At the DFT-PBEsol level, ScIn$_3$O$_6$ in R3, rhombohedral shows a calculated largest gap near E$_F$ of 2.114 eV and a calculated electronic gap between occupied and empty levels of 2.114 eV.

According to DFT (r2SCAN), a (110)-oriented Mo surface (4.5 Å film) has a work function of 4.4 eV. When it is measured, the work function is 4.95 eV ((110) face).

According to DFT (r2SCAN), the (100) surface of KMgBi in P4/nmm (9.7 Å film) has an E$_{vac}$ − E$_{CBM}$ of 2.6 eV.

According to DFT-PBE, CuO in P42/mmc has a lattice parameter a of 2.949 Å, a c of 5.151 Å, a density of 5.898 g/cc, an avg. NN distance r$_{NN}$ of 1.958 Å and a shortest interatomic distance of 1.958 Å. When CuO (tenorite, C2/c) is measured, the density is 6.509 g/cm³ (X-ray).

At the B3LYP level, YCl$_3$ in P6$_3$/m, hexagonal shows a calculated E$_g$ of 5.7 eV.

At the DFT-PBE level, Ga2SbBi in R3m (remark: doubtful) shows a near-Fermi-level density of states (DOS, window half-width ≈ 0.2 eV) of 0.066 states/eV per atom.

According to rev-vdW-DF2, Ge$_4$SSe$_3$ in Pm, monoclinic has a bulk modulus B of 29 GPa.

At the DFT (LDA) level, vanadium on the niobium site in NbSi$_3$C$_4$ in P3m1, trigonal (1 in 4) (remark: doubtful: it includes the strain energy of another functional's geometry) shows a substitution energy E$_{sub}$ of -0.3 eV.

At the MACE-MPA-0 (machine-learned potential) level, a neutral hydrogen interstitial in In$_4$P$_3$Sb in I-42m, tetragonal (32-atom cell, from the pure elements) shows a formation enthalpy of 0.9 eV.

According to r²SCAN+D3(BJ), CdAsSe$_3$ in R-3, rhombohedral has a cell volume per atom of 26 Å^3/atom.

At the PBEsol+D3 level, a (001)-oriented La$_3$SiI$_5$ surface in P-1, triclinic (9.1 Å film) (remark: doubtful: it includes the strain energy of another functional's geometry) shows a specific surface energy of 0.2 J/m2.

At the DFT-PBEsol level, antimony on the tellurium site (3-fold site) in CsGdCdTe$_3$ in Cmcm, orthorhombic (1 in 18) shows a total magnetic moment per cell of 41 Bohr magnetons and a maximum atom-resolved spin moment of 6.906 Bohr magnetons.

At the DFT (r2SCAN) level, La2Pd4As3P in Amm2 shows a cell volume per atom of 19 Å^3/atom.

According to DFT-PBEsol, cobalt on the nickel site in Ni$_2$B in I4/mcm, tetragonal (25% Co) has a near-Fermi-level density of states (DOS, window half-width ≈ 0.4 eV) of 0.780 states/eV per atom, a spin polarisation of the electronic states near the Fermi level of -14.93 %, a total magnetic moment per cell of 0.689 Bohr magnetons and a maximum atom-resolved spin moment of 0.538 Bohr magnetons.

At the DFT-PBEsol level, a (100)-oriented Cu$_2$MnSn surface in Ama2, orthorhombic (6.4 Å film) (remark: not the ground state) shows a work function of 4.5 eV.

According to DFT-PBE, the (100) surface of SiGeO4 in Cmmm (9.2 Å film) has an ionization potential (IP) of 7.8 eV.